At the r2SCAN+rVV10 level, RuFeTe4 (P2/m) shows a calculated largest energy gap near the Fermi level of 0.410 eV and a calculated energy gap between occupied and unoccupied states of 0.410 eV.

At the WC level, Co (Fm-3m) shows a density of states within about 0.4 eV of the Fermi energy of 1.186 states/eV per atom, a spin polarization ratio near the Fermi energy of -55.12 % and a maximum local spin moment of 1.614 μ_B. As measured, Co (cubic close-packed (fcc), nanocrystalline, Fm-3m) has an ordered moment of 1.8 μB (film, 21.6 nm, for Co, 300 K, SQUID magnetometry).

According to PBEsol+DMFT, Cu₈Ru (I4/mmm) has a largest long-lived d-shell local moment in the paramagnetic state of 0.418 μ_B, a maximum short-time (τ = 0) d-shell moment of 1.489 μ_B and a quasi-particle mass in units of the bare band mass of 1.212.

According to r2SCAN-L, Hf on the Ca site in Bi₂CaPd₄ (P4₂/mnm) (1/4 substitution) (remark: doubtful: it includes the strain energy of another functional's geometry) has a substitutional energy of 1.18 eV.